Simulation summary

Compound  Symmetry  Case  expt.  Functional  Remark  Result
VTiCN  #123  -  -  PET-OMat-S (machine-learned potential)  -  average volume per atom 9.4 A^3/atom
CSi5N8  #82  -1% uniaxial strain parallel to [001]  -  DFT-PBEsol  -  average volume per atom 8.9 A^3/atom
Tl4SnS4  #215  -  -  DFT-PBE  -  mh* (harmonic average over directions) 0.582 m₀
Be2Cr  #194  (10-10) in-plane biaxial strain of -2.4%  -  MACE-MPA-0 (machine-learned potential)  -  average volume per atom 8.4 A^3/atom
Ag9CuIn2Sn4  #8  +2% uniaxial strain parallel to [100]  -  MACE-MPA-0 (machine-learned potential)  -  E(ε) − E(0) 0.642 meV atom⁻¹; uniaxial stress (+ tensile, − compressive) 0.501 GPa
AgBr (silver bromide)  -  atomically thin sheet  -  DFT-PBEsol  -  calculated direct gap Eg,dir 1.751 eV
SnSb2Te4  -  sheet, +3% biaxial strain in its plane  -  revPBE+D3  doubtful: the k-points may have missed a band edge, or a crossing of bands  IP 4.86 eV
In2O  Pn-3m  -  -  DFT-PBE  without LO-TO splitting  ω_max(Γ) 257 cm⁻¹
B19 TiAu  -  -  -  DFT-PBE  -  total magnetic moment per atom 0.45 μ_B/atom
Bi2SeTe2  -  atomically thin sheet  -  DFT-PBEsol  -  IP 5.43 eV
Pt  Fm-3m  at 3 GPa  Pt (Fm-3m) at ambient pressure: volume 15.08 Å³/atom (diffraction)  PET-OMat-S (machine-learned potential)  -  average volume per atom 15.5 A^3/atom
NaCuTiN2  P-4m2  -  -  GW (G0W0 from LDA)  -  calculated direct gap Eg,dir 2.170 eV
GaSe  -  sheet, +3% uniaxial strain in its plane, at right angles to a shortest lattice vector, other dimensions held  -  DFT-PBE  without LO-TO splitting  ω_max(Γ) 288 cm⁻¹
ThPdSn  #216  -  -  DFT-PBEsol  -  formation enthalpy -0.90 eV/atom
CsRbCd2F6  #225  -1% uniaxial strain parallel to [111]  -  PET-OMat-S (machine-learned potential)  -  average volume per atom 18.6 A^3/atom
Li2AgPb  #216  -  volume 18.61 Å³/atom (diffraction)  DFT-PBEsol  -  average volume per atom 18.2 A^3/atom